When RhAl3 (space group Pm-3m) is calculated with DFT-PBEsol, the bulk modulus is 146 GPa. When LuTa3O9 (space group P2_1/m) ((100)-plane biaxial strain: -0.75%) is calculated with DFT-PBEsol, the computed smallest direct gap is 3.565 eV. When HfZrO4 (space group P21) is calculated with DFT-PBEsol, the energy of formation is -3.59 eV/atom. When ZrNb7N8 (space group P2/m) is calculated with WC, the computed band gap is 0.00 eV. We ran DFT-HSE06 on BaPbSn2O6 (space group Amm2) (+0.5% biaxial strain in the (001) plane) and found that its computed band gap is 2.63 eV. We ran HSE06@PBE on zinc-blende AlN ((111)-plane biaxial strain: +0.75%) and found that its computed band gap is 4.55 eV. When unstrained AlN (zincblende, F-43m) is measured, the band gap is 5.34 eV. When antifluorite Mg2Sn (space group Fm-3m) is calculated with DFT-PBE, the lattice constant a is 6.810 Å, the density is 3.519 g/cm³, the mean distance to the nearest neighbour is 2.949 Å, the shortest distance from Mg to its first shell of neighbours is 2.949 Å and the longest distance from Mg to its first shell of neighbours is 2.949 Å. In the lab, it shows a = 6.784 Å (antifluorite) and a density of 3.53 g/cm³ (298 K). We ran DFT-PBE on Mg3ZnO4 (space group Pm-3m) (uniaxial [111] strain of -3%) (remark: doubtful) and found that its hole mass (harmonic mean over directions) is 0.965 m_e. When SrC2N2S2 (space group C2/c) (uniaxial [010] strain of -2.4%) is calculated with DFT-PBEsol, the volume is 18.4 Å³/atom. When unstrained SrC2N2S2 (C2/c) is measured, the volume is 19.12 Å³/atom (diffraction). When a two-dimensional structure of HfTiS4 (biaxial strain ε∥ = +2%) is calculated with DFT-PBE, the energy relative to the unstrained cell is 7.402 meV/atom and the mean in-plane stress, positive in tension is 1.748 N/m. When CuTaCo2 (space group P4/mmm) is calculated with WC, the density of states within about 0.2 eV of the Fermi level is 0.651 states/eV per atom, the mean Fermi velocity is 1.750 10⁵ m/s and the largest spin moment on one atom is 0.000 μB. When α-NaOH (space group Cmcm) (uniaxial [010] strain of -1.5%) is calculated with DFT-PBE, the energy relative to the unstrained cell is 0.334 meV/atom and the uniaxial stress, positive in tension is -0.302 GPa.